Calculated properties

r2SCAN gives Li$_3$LaCrN$_3$ in R$\bar{3}$, rhombohedral a volume of 11.4 Å³/atom.

r2SCAN+U predicts that K3Cr2O4F4 in C2 has a formation enthalpy of -2.46 eV/atom.

r2SCAN predicts that MnIn$_2$ in P4/mmm, tetragonal has a density ρ of 6.99 g/cm^3, a cohesive energy E$_c$ of 2.73 eV/atom and an electronic DOS g(E$_F$) of 0.337 per eV per atom.

Measurements on K2SiO3 (phase not stated) find a density of 2.27 g/cm³. PBE gives K$_2$SiO$_3$ in Cmc2$_1$, orthorhombic a density ρ of 2.46 g/cm^3, a signed distance to the hull of all other phases (positive above) of 14 meV per atom and a cohesive energy E$_c$ of 4.92 eV/atom.

r2SCAN gives Rb$_2$PuO$_4$ in I4/mmm, tetragonal a density ρ of 6.13 g/cm^3, a signed distance to the hull of all other phases (positive above) of -58 meV per atom and a cohesive energy E$_c$ of 4.76 eV/atom.

PBE gives KPt$_2$B$_2$ in Fddd, orthorhombic a total magnetic moment per atom of 0.00 Bohr magnetons per atom.

r2SCAN+U predicts that Fe4B6O13 in I-42m has a maximum local magnetic moment of 3.34 μ_B, a saturation magnetisation μ_0M_s of 0.00 T and an energy gain of the FM state over the most stable alternative spin configuration of -30 meV per magnetic atom.

Experimentally, AgI (P63mc) has a band gap of 2.8 eV. Experimentally, AgI (iodyrite, P63mc) has a density of 5.7 g/cm³ (calculated from X-ray cell). HSEsol gives AgI in Cm, monoclinic a computed lowest direct bandgap of 1.42 eV and a density ρ of 5.83 g/cm^3.

r2SCAN gives Li5Ti4F18 in R-3 (remark: the magnetic order is undecided) a maximum local magnetic moment of 0.59 μ_B, a saturation magnetisation μ_0M_s of 0.09 T and a magnitude of the spin polarisation P at the Fermi energy of 100 %.

r2SCAN gives TiRuP in Pnma a formation enthalpy of -1.11 eV/atom.

PBE gives elpasolite Cs$_2$KCrF$_6$ a computed energy band gap of 2.42 eV.

r2SCAN gives Mn$_3$ZnP$_2$ in P$\bar{4}$m2, tetragonal a maximum local magnetic moment of 3.59 μ_B, a saturation magnetisation μ_0M_s of 0.41 T, a magnitude of the spin polarisation P at the Fermi energy of 22 % and an energy gain of the FM state over the most stable alternative spin configuration of -212.9 meV per magnetic atom.

r2SCAN gives Na$_2$Fe$_3$O$_6$ in P$\bar{1}$, triclinic a density ρ of 4.11 g/cm^3, a signed distance to the hull of all other phases (positive above) of 46 meV per atom and a cohesive energy E$_c$ of 4.68 eV/atom.

r2SCAN predicts that NaBa$_2$CuO$_3$ in P4/mmm, tetragonal has a computed energy band gap of 2.40 eV.

r2SCAN gives Re$_2$Ir$_3$Cu in Amm2, orthorhombic a total magnetic moment per atom of 0.00 Bohr magnetons per atom.

r2SCAN+U gives Co$_2$F$_5$ in Cm, monoclinic a volume of 12.4 Å³/atom.

r2SCAN predicts that Ra$_2$AgO$_3$ in P4$_2$/mmc, tetragonal has a density ρ of 8.46 g/cm^3, a signed distance to the hull of all other phases (positive above) of 40 meV per atom, a cohesive energy E$_c$ of 4.25 eV/atom and an electronic DOS g(E$_F$) of 0.07 per eV per atom.

r2SCAN gives Ag$_5$Bi$_3$O$_{12}$ in R$\bar{3}$, rhombohedral a computed energy band gap of 0.00 eV.

LDA gives TiMoB4 in P6/mmm (compare: mixture) a volume in the local-density approximation of 8.28 Å³/atom and a LDA formation energy of -0.760 eV/atom.

r2SCAN+rVV10 predicts that RbAl(SO$_4$)$_2$ in P$\bar{3}$, trigonal has a density ρ of 3.21 g/cm^3, a signed distance to the hull of all other phases (positive above) of -40 meV per atom and a cohesive energy E$_c$ of 4.90 eV/atom.

r2SCAN predicts that Sc3PtC in P4/mmm has a volume of 16.9 Å³/atom.

r2SCAN gives Li$_2$VCoAs$_2$ in P$\bar{4}$m2, tetragonal a total magnetic moment per atom of 0.00 Bohr magnetons per atom.

r2SCAN+rVV10 gives CdFeS2 in I-42d a formation enthalpy of -0.60 eV/atom.

HSE06+D3 gives Ni(NH$_3$)$_2$Cl$_2$ in Cm, monoclinic a formation enthalpy of -0.69 eV/atom.